| crystal | symmetry | system | method | remark | result | expt. |
|---|---|---|---|---|---|---|
| cubic perovskite CsCaCl3 | - | structure relaxed with r2SCAN+rVV10 | G₀W₀@r2SCAN | - | calculated smallest direct gap 8.75 eV | - |
| gamma-Ag2WO4 | Fd-3m | - | PBE+D3 | D3 may have made this false | lattice parameter a 9.375 Å | a = 9.35 Å (powder) |